According to MACE-MPA-0 (machine-learned potential), CsKNa2Te2 (P-3m1) has a minimum optical phonon frequency ω_min at the Γ point (imaginary modes negative) of 38.26 cm⁻¹.
According to BEEF-vdW, Ag3TaSSe3 (R3m) has an electron effective mass of 0.45 m0.
According to DFT (PBEsol), Al1 As3 Ga7 N5 (No. 1) (remark: doubtful: it relaxed to a cell whose proportions differ from the given one's by over 8%) has an average DOS within approximately ±0.4 eV of the Fermi level of 0.113 states/eV per atom.
At the hybrid DFT (HSE06) level, Ga at the Ge position (Ga_Ge) (site 4 of 4) in Ge4 S1 Se3 (No. 4) (substitution level 1/16) (remark: doubtful: it includes the strain energy of another functional's geometry) shows a substitutional energy of 0.17 eV.
At the DFT (r2SCAN) level, Ag3 Cu2 Y6 Zn1 (No. 107) shows a formation energy per atom of -0.31 eV/atom.
According to BEEF-vdW, the (010) Co2 Ge4 La3 surface (No. 12) (thickness t = 6.2 Å) (remark: doubtful: it includes the strain energy of another functional's geometry) has a surface energy γ of 1.22 J/m^2.
At the HISS level, Au substituting for Pd in La5PdCu2 (Fmmm) (1 in 4) shows an average DOS within approximately ±0.4 eV of the Fermi level of 0.961 states/eV per atom.
According to DFT (r2SCAN), L12-ordered CoPt3 has an average DOS within approximately ±0.4 eV of the Fermi level of 0.792 states/eV per atom, a spin polarisation in the vicinity of the Fermi level of -18.81 % and a maximum spin magnetic moment on a single atom of 2.246 Bohr magnetons. As measured, CoPt3 (Pm-3m) has an ordered moment of 1.64 μB (for Co, polarized neutron diffraction).
At the HSEsol level, the (110) Mo1 V3 surface (No. 63) (thickness t = 4.9 Å) shows a computed band-gap energy of 0.00 eV.
According to hybrid DFT (HSE06), Ti5CN4 (I4/mmm) has a computed band-gap energy of 0.00 eV.
At the DFT (LDA) level, Sb at the Bi position (Sb_Bi) in Bi1 Cu2 La1 O2 Se2 (No. 99) (substitution level 1/4) (remark: doubtful: it includes the strain energy of another functional's geometry) shows a substitutional energy of 0.03 eV.
At the WC level, Co5 Cu2 (No. 156) (remark: doubtful: it includes the strain energy of another functional's geometry) shows a formation energy per atom of 0.06 eV/atom.